First-principles data

[r2SCAN+D4] Sb2Te2S in R-3m: heat of formation = -0.2 eV atom⁻¹
[r2SCAN+U] Li3Fe5Mo2O10 in P-1: maximum on-site magnetic moment = 3.94 μB, net magnetization = 0.00 T, energy of the lowest non-ferromagnetic order relative to the ferromagnetic state = -78 meV per magnetic atom
[r2SCAN] TiVGeC in P63mc: net spin moment = 0.1 Bohr magnetons per atom
[r2SCAN] Mn2CuBi2 in P-6m2: crystal density = 9.20 g/cc, cohesive energy of the solid = 2.84 eV atom⁻¹, DOS at the Fermi level = 0.439 per eV per atom
[r2SCAN] KSnI3 in Pnma: crystal density = 4.29 g/cc, decomposition energy (negative if stable) = 0 meV per atom, cohesive energy of the solid = 2.58 eV atom⁻¹
[HSE06] CsVN2 in C2/c: theoretical bandgap = 1.8 eV
[r2SCAN] RbZnAlF6 in Imma: bulk modulus = 61 GPa
[PBE] NbSiAs in P4/nmm: theoretical bandgap = 0.0 eV; vs expt.: band gap 0 eV (a metal, no gap)
[PBE] CaMg3 in Pm-3m, no spin: bulk modulus = 29 GPa
[r2SCAN] Rb2TlGaTe4 in C2/c: heat of formation = -0.8 eV atom⁻¹
[HSEsol] Fr2TlScCl6 in Fm-3m: heat of formation = -2.0 eV atom⁻¹
[r2SCANh] LiAlO2 in I41/amd: theoretical bandgap = 8.2 eV
[HSEsol] Ba2ThSnO6 in R-3: theoretical bandgap = 5.8 eV
[r2SCAN] NaLi2AlH6 in R-3: V/N = 9 Å³ per atom
[r2SCAN+rVV10] Tl4TbTe5 in R-3m: crystal density = 8.05 g/cc, DOS at the Fermi level = 0.409 per eV per atom
[r2SCAN] KB2O3F in P3: elastic shear modulus = 36 GPa, Young's modulus = 88 GPa
[r2SCAN] KRh(PO4)2 in C2/m: heat of formation = -1.9 eV atom⁻¹
[r2SCAN] Co2NbO6 in P42/mnm: net spin moment = 0.1 Bohr magnetons per atom
[r2SCAN] BaZn2Sn2 in P4/nmm: heat of formation = -0.5 eV atom⁻¹
[r2SCAN+rVV10] CuCrBr5 in C2/m: heat of formation = -0.8 eV atom⁻¹
[r2SCAN] Sr2BiFeO6 in P21/c: V/N = 13 Å³ per atom
[r2SCAN] NaVP2S6 in Fdd2: heat of formation = -0.8 eV atom⁻¹
[r2SCAN+U] Sr2CoRuO6 in Cmc21: net spin moment = 0.0 Bohr magnetons per atom
[an optimally tuned hybrid (PBE-based, with a spin-orbit correction)] CsLuS2 in R-3m: theoretical energy difference ΔEg between the smallest direct and fundamental band gaps using the optimally tuned (OT) hybrid = 0.79 eV
[r2SCAN] Ca2Co3Zn14 in R-3m: theoretical bandgap = 0.0 eV
[PBE] V2CoB6 in P6/mmm: crystal density = 5.45 g/cc, decomposition energy (negative if stable) = 70 meV per atom, cohesive energy of the solid = 6.44 eV atom⁻¹, DOS at the Fermi level = 0.26 per eV per atom
[r2SCAN] AgFe3CrSe5 in Cm: theoretical bandgap = 0.0 eV
[r2SCAN+U] CoAl2CrO6 in R3: V/N = 9 Å³ per atom
[a test of r2SCAN's magnetic order (no splitting calculated)] LiLu2RuO6 in P21/c: mean AM spin splitting at the HSE06 level = 0.000 eV
[HSE06] MnFeScO4 in Imma: V/N = 12 Å³ per atom
[HSEsol] TlCdBr3 in Pm-3m: heat of formation = -0.9 eV atom⁻¹
[r2SCAN+U] KCrSn2O6 in Pm (remark: the magnetic order is undecided): maximum on-site magnetic moment = 2.49 μB, net magnetization = 0.00 T, energy of the lowest non-ferromagnetic order relative to the ferromagnetic state = 0.0 meV per magnetic atom